DFT results

Within vdW-DF2, CaHfAu10 (space group P6/mmm) (remark: doubtful: it includes the strain energy of another functional's geometry) is found to have a formation energy from the elements of 0.09 eV/atom.
WMoSSe3 (space group Cm) was studied in r²SCAN+rVV10 (remark: doubtful), where its electron band mass equals 0.56 m_e.
Within PET-OMAD-S (machine-learned potential), fluorite-type NiSi2 (uniaxially strained by -1% along [111]) is found to have a ΔE vs. the undeformed cell of 0.724 meV/atom and an axial stress under uniaxial loading (tensile positive) of -1.656 GPa.
Within PBE, cubic SrTiO3 (space group Pm-3m) (+2% equibiaxial strain in (111)) is found to have an average volume per atom of 12.6 A^3/atom. Experiment gives unstrained SrTiO3 (Pm-3m) a volume of 11.85 Å³/atom (diffraction).
Within LAK, Cd2SeTe (space group P3m1) (+2.25% equibiaxial strain in (0001)) is found to have a calculated E_gap of 0.76 eV.
Within PBEsol, BaPd2PGe (space group P4mm) is found to have an incompressibility of 88 GPa.
Ca2NbSnO6 (space group Pmm2) (lattice fixed to that of Ca2TiSnO6) was studied in PBEsol, where its avg. NN distance rNN equals 2.054 Å and its average nearest-neighbor distance at the 5-coordinate Nb site equals 1.956 Å.
Within optB88-vdW, HfSiO4 (space group I41/amd) (+3.38% shear strain between [100] and [001]) is found to have a ΔE vs. the undeformed cell of 4.412 meV/atom and a shear stress of 3.879 GPa.